Simulation summary

1. Cu8Ni4Sr (I4/mmm): r²SCAN shear modulus 52 GPa, Young's modulus 137 GPa
2. AlPSe2S2 (C2): r2SCAN+rVV10 density 2.94 g/cm³, energy above competing phases 21 meV/atom, cohesive energy 3.70 eV/atom
3. As2CaO6 (P6_3/mcm): r²SCAN lattice thermal conductivity along a at 300 K by the Boltzmann equation in r2SCAN 23.85 W/(m K), lattice thermal conductivity along b at 300 K by the Boltzmann equation in r2SCAN 23.85 W/(m K), lattice thermal conductivity along c at 300 K by the Boltzmann equation in r2SCAN 8.35 W/(m K), free path beyond which half of the heat is carried at 300 K by the Boltzmann equation in r2SCAN 51.6 nm, mean lattice thermal conductivity with one isotope of each element at 300 K by the Boltzmann equation in r2SCAN 18.81 W/(m K), share of the heat-carrying phonons' scattering that is by four-phonon collisions at 300 K by the Boltzmann equation in r2SCAN 3.6 %
4. Dy4Te3S4 (C2/m): r2SCAN+D4 energy of formation -2.00 eV per atom
5. Co4Ga3Ge (Im-3m): r²SCAN chroma C* 6, lightness L* 75.1, redness a* -3, yellowness b* 4, least plasma energy over polarisations 3.09 eV, ratio of the second-greatest to the greatest of the three principal plasma energies 1
6. GeSb7Zr4 (Pm): r2SCAN, from the optical spectrum plasma energy of the free electrons 2.52 eV
7. CCsF3O(10-2) slab (P2_1/c): r2SCAN+rVV10 ionization potential 7.27 eV
8. Zr5AlSn2 (I4/mcm), (411) surface: PBEsol surface energy 1.81 J/m²
9. La2NiO4 (P4_2/ncm): r2SCAN+U share of the positive part of the expansion at 300 K that modes with a negative Grüneisen parameter cancel, by r2SCAN+U 0.00 %, mean linear thermal expansion at 300 K in the full quasi-harmonic approximation by r2SCAN+U 9.6 10⁻⁶/K [experimental value: La2NiO4 (Ruddlesden-Popper): linear thermal expansion coefficient 13 10⁻⁶/K (oxygen-excess (4+delta))]
10. spinel Cr2O4Zn: Boltzmann equation in r2SCAN+U share of the lattice thermal conductivity that is tunnelling between modes at 300 K by the Boltzmann equation in r2SCAN+U 1.00 %, mean width of the phonons, as a share of their frequency, at 300 K by the Boltzmann equation in r2SCAN+U 0.54 %
11. zinc-blende PoZn: HSE06 (remark: without spin-orbit coupling) theoretical band gap 0.54 eV
12. double perovskite BiLuO6Sr2: HSE06 lattice thermal conductivity in its best direction at 300 K by the Boltzmann equation in HSE06 4.03 W/(m K)
13. As2NiO4 (P4_2/mbc): Boltzmann equation in r2SCAN+U (remark: without scattering by spins) ratio of the best direction's lattice thermal conductivity to the worst's at 300 K by the Boltzmann equation in r2SCAN+U 1.75, lattice thermal conductivity in its worst direction at 300 K by the Boltzmann equation in r2SCAN+U 5.34 W/(m K), mean lattice thermal conductivity in r2SCAN+U at 300 K 6.68 W/(m K)
14. N4Sc3Ti2 (P-3m1): r²SCAN width of the clear window above the lowest plasmon 0.00 eV, width of the hyperbolic range of photon energy 0.00 eV, chroma C* 22, lightness L* 77, redness a* 3, yellowness b* 22
15. Fe3Ni4H (I4/mmm): r²SCAN net moment 1.39 μB per atom
16. MgGeP2 (I-42d): derived from AMSET without the carriers' screening of phonons (r2SCAN's bands fitted to HSE06's, with spin-orbit coupling), and from the phonons' Boltzmann equation (r2SCAN+rVV10) peak figure of merit with holes at 900 K for the lattice scaled from 300 K 0.269
17. O12RuSm6(0001) slab (R-3): r²SCAN surface energy 0.81 J/m²
18. N3SrW (P1): r2SCAN+rVV10 theoretical least direct gap 1.57 eV
19. Cu4HgIn (F-43m): r2SCAN, with independent particles film's extinction coefficient k at 365 nm 2.73, film's refractive index n at 365 nm 1.27
20. chalcopyrite As2BeSn (I-42d): r²SCAN bulk modulus 68 GPa
21. Cs3F7Mn (P4/mbm): HSE06 volume 20.6 Å³ per atom [experimental value: volume 19.84 Å³/atom (diffraction)]
22. CuSe2 (Pnnm): anisotropic Eliashberg theory in r2SCAN superconducting temperature by anisotropic Eliashberg theory in r2SCAN, with any correction for spin-orbit coupling 0.6 K
23. BiO3Sc (C2/c): G0W0 with spin-orbit coupling theoretical band gap 4.10 eV
24. γ-NOTa: r²SCAN net moment 0.00 μB per atom